Calculated properties

SevenNet-l3i5 (machine-learned potential) run on TiNbRh2Pt2Zn2 (space group C222) (remark: without LO-TO splitting) finished: highest optical phonon frequency at Γ = 216 cm-1
PBEsol run on GaAl2As3 (space group P3m1), under biaxial strain of +2% in the (10-10) plane (remark: without LO-TO splitting) finished: highest optical phonon frequency at Γ = 355 cm-1
LDA run on carbon oxysulfide (space group R3m), under 3 GPa pressure (remark: without LO-TO splitting) finished: highest optical phonon frequency at Γ = 2028 cm-1 [experiment: COS (R3m): highest zone-centre phonon = 2004 cm⁻¹ (film, 65 K, infrared transmission at normal incidence)]
rev-vdW-DF2 run on NbRuAl2 (space group P4/mmm) (remark: without LO-TO splitting) finished: highest optical phonon frequency at Γ = 355 cm-1
PET-MAD-S 1.6 (machine-learned potential) run on wurtzite indium(III) phosphide, -0.75% [1-100] uniaxial strain (remark: without LO-TO splitting) finished: highest optical phonon frequency at Γ = 324 cm-1 [experiment: InP (F-43m): highest zone-centre phonon = 304 cm⁻¹ (at room temperature, by Raman scattering, on a single crystal)]
PBEsol run on Fe3Se (space group Cmcm) (remark: without LO-TO splitting) finished: highest optical phonon frequency at Γ = 288 cm-1
SevenNet-0 (machine-learned potential) run on strontium aluminate (space group Ama2) (remark: without LO-TO splitting) finished: highest optical phonon frequency at Γ = 896 cm-1
r2SCAN run on LiNbO3-type magnesium metatitanate, under biaxial strain of +2% in the (10-10) plane (remark: without LO-TO splitting) finished: highest optical phonon frequency at Γ = 784 cm-1 [experiment: unstrained MgTiO3 (R-3): highest zone-centre phonon = 714 cm⁻¹ (powder, 293 K, Raman spectroscopy)]
r2SCAN run on VMn2 (space group C2/m) (remark: doubtful; without LO-TO splitting) finished: highest optical phonon frequency at Γ = 293 cm-1
PET-MAD-S 1.6 (machine-learned potential) run on orthorhombic LaGaO3 (space group Pnma), +3% shear strain between [001] and [010] (remark: without LO-TO splitting) finished: highest optical phonon frequency at Γ = 695 cm-1
PBEsol run on MgSnF6 (space group Fm-3m) (remark: without LO-TO splitting) finished: highest optical phonon frequency at Γ = 639 cm-1
MACE-MPA-0 (machine-learned potential) run on PbMgSnTe3 (space group Imm2) (remark: without LO-TO splitting) finished: highest optical phonon frequency at Γ = 173 cm-1